Computed values

| Crystal | Space group | System | measured | Method | Result |
|---|---|---|---|---|---|
| tetragonal HfMo<sub>2</sub>B<sub>2</sub> | P4/mbm | - | - | r²SCAN | shear modulus 174 GPa; Young's modulus 425 GPa |
| CaNiBN | P4/nmm | (001) surface, no spin | - | r²SCAN | work function 1.74 eV |
| rhombohedral MgCdTeSe | R3m | - | - | r2SCAN+rVV10 | lattice thermal conductivity in its best direction at 300 K by the Boltzmann equation in r2SCAN 7.05 W/(m K) |
| spinel cadmium aluminum selenide | - | - | CdAl2Se4 (I-4): volume = 25.20 Å³/atom (diffraction) | r²SCAN | volume 22.8 Å³ per atom |
| rhombohedral Y<sub>5</sub>Ti<sub>3</sub>N<sub>8</sub> | R-3m | - | - | r²SCAN | density 5.84 g/cm³; energy above competing phases 144 meV/atom; cohesive energy 6.37 eV/atom; states at Fermi level 0.29 per eV per atom |
| tetragonal ordered Mg<sub>0.5</sub>Cd<sub>0.5</sub>S | P-4m2 | - | - | derived from AMSET without the carriers' screening of phonons (r2SCAN's bands fitted to HSE06's, with spin-orbit coupling), and from the phonons' Boltzmann equation (r2SCAN) | peak figure of merit with electrons at 600 K for the lattice scaled from 300 K 0.0318 |
| monoclinic Fe<sub>2</sub>O<sub>2</sub>(TeO<sub>3</sub>) | P2<sub>1</sub>/c | - | - | r2SCAN+U | volume 12.6 Å³ per atom |
| GdTaSi | P4/nmm | - | - | PBEsol | mean spin polarisation of a current that phonons alone scatter 8 %; largest spin polarisation along any direction of a current that phonons alone scatter 72 %; size of the mean spin polarisation of a current that phonons alone scatter 8 %; phonon-limited resistivity at 300 K along the best direction 14.11 μΩ cm |
| olivine-type Mg<sub>2</sub>SnS<sub>4</sub> | - | - | - | r²SCAN | lattice thermal conductivity in its best direction at 300 K by the Boltzmann equation in r2SCAN 3.45 W/(m K) |
| orthorhombic Mg<sub>2</sub>Pd<sub>2</sub>Ga | Immm | (1 0 1) slab | - | r²SCAN | work function 3.84 eV |
| rhombohedral La<sub>2</sub>PSe | R-3m | - | - | r²SCAN | width of the clear window above the lowest plasmon 0.58 eV; width of the hyperbolic range of photon energy 0.00 eV; chroma C* 14; lightness L* 53; redness a* -9; yellowness b* -11 |
| Zr6Ti12O | R-3m | - | - | r²SCAN | resistivity at 300 K of a square wire 8 nm wide in r2SCAN, with any correction for spin-orbit coupling 117.6 μΩ cm; Drude lifetime of the electrons at 300 K in r2SCAN, with any correction for spin-orbit coupling 6.4 fs; phonon-limited resistivity at 77 K by Ziman's formula in r2SCAN, with any correction for spin-orbit coupling 19.70 μΩ cm; plasma energy in r2SCAN, with any correction for spin-orbit coupling 2.53 eV; rise of the phonon-limited resistivity with temperature at 300 K 0.360 % per K; ratio of the highest to the lowest resistivity by direction in r2SCAN, with any correction for spin-orbit coupling 1.27 |
| CaLa3Ir8 | R3m | - | - | phonons alone in r2SCAN, at 300 K | mean free path of electrons at 300 K in r2SCAN 1.8 nm |
| monoclinic ZrSeS<sub>2</sub> | P2<sub>1</sub>/m | - | - | r2SCAN+rVV10 | bulk modulus 39 GPa |
| TiCrIr2B2 | P-62m | gap: HSE06 | - | r2SCAN, with independent particles | thickness for an optical density of 3 at 193 nm 48 nm; film's refractive index n at 193 nm 1.55; film's extinction coefficient k at 193 nm 2.25 |
| SrSmAlO4 | I4mm | temperature: 300 | - | Boltzmann equation in the hybrid HSE06 | mean lattice thermal conductivity at 300 K by the Boltzmann equation in HSE06 5.84 W/(m K); lattice thermal conductivity in its worst direction at 300 K by the Boltzmann equation in HSE06 4.72 W/(m K); ratio of the best direction's lattice thermal conductivity to the worst's at 300 K by the Boltzmann equation in HSE06 1.36; mean width of the phonons, as a share of their frequency, at 300 K by the Boltzmann equation in HSE06 4.28 %; share of the lattice thermal conductivity that is tunnelling between modes at 300 K by the Boltzmann equation in HSE06 7.88 % |
| Ba5Bi2O2 | Ima2 | - | - | r2SCAN+rVV10 with the gap of HSE06, with independent particles | film's extinction coefficient k at 633 nm 0.59; film's refractive index n at 633 nm 3.34 |
| NaGeSbTe3 | P3m1 | - | - | r²SCAN | net magnetic moment 0.00 μB per atom |
| monoclinic Y<sub>4</sub>ZrN<sub>5</sub> | C2/m | - | - | r²SCAN | net magnetic moment 0.00 μB per atom |
| tetragonal WMo<sub>2</sub>O<sub>6</sub> | P4<sub>2</sub>/mnm | - | - | HSE06 | free path beyond which half of the heat is carried at 300 K by the Boltzmann equation in HSE06 27.4 nm; share of the heat-carrying phonons' scattering that is by four-phonon collisions at 300 K by the Boltzmann equation in HSE06 11.5 % |
| tetragonal Zn<sub>2</sub>SiTe<sub>4</sub> | I-42m | - | - | r²SCAN | lattice thermal conductivity along a at 300 K by the Boltzmann equation in r2SCAN 4.70 W/(m K); lattice thermal conductivity along b at 300 K by the Boltzmann equation in r2SCAN 4.70 W/(m K); lattice thermal conductivity along c at 300 K by the Boltzmann equation in r2SCAN 6.94 W/(m K); free path beyond which half of the heat is carried at 300 K by the Boltzmann equation in r2SCAN 112.0 nm; mean lattice thermal conductivity with one isotope of each element at 300 K by the Boltzmann equation in r2SCAN 5.57 W/(m K); share of the heat-carrying phonons' scattering that is by four-phonon collisions at 300 K by the Boltzmann equation in r2SCAN 9.6 % |
| LaGa2 | P6/mmm | element: Ga | - | r2SCAN, harmonic | root-mean-square displacement of Ga along one axis at 298 K by r2SCAN 0.105 Å |
| cubic MoBe | Pm-3m | - | - | r²SCAN | formation energy 0.23 eV per atom |
| tetragonal KAlTe<sub>2</sub> | I4/mcm | - | - | r2SCAN+rVV10 | volume 31.7 Å³ per atom |